Computed values

BiRuLa2O6 (R3), pressure: 2.5 GPa by hybrid DFT (HSE06) => net magnetic moment 0.10 μB/atom
CoPt2RuSi4 (Pm), at 3 GPa by DFT (r2SCAN) => net magnetic moment 0.03 μB/atom
FeCoB2 (Pmn2_1) by DFT (PBEsol) => net magnetic moment 0.28 μB/atom
AgCrSeTe (R3m), pressure: 2 GPa by DFT (LDA) => net magnetic moment 0.75 μB/atom
Mn6RuPtN2 (P4/mmm), +0.75% biaxial strain in the (001) plane by DFT (PBE) (remark: doubtful) => net magnetic moment 1.14 μB/atom
Li2CoCl4 (Cmmm), +1.5% uniaxial deformation along [010], cell otherwise fixed by LDA (VWN)+U => net magnetic moment 0.43 μB/atom; vs expt.: unstrained Li2CoCl4 (Cmmm): saturation moment per atom = 0.34 μB (powder, in a saturating field, 2.5 K, SQUID magnetisation at 70 kOe)
SrBaRhO4 (I4mm), -2.4% biaxial strain in the (001) plane by DFT (PBEsol) (remark: doubtful) => net magnetic moment 0.10 μB/atom
CoPd2Fe (P4/mmm) by DFT (LDA) => net magnetic moment 1.36 μB/atom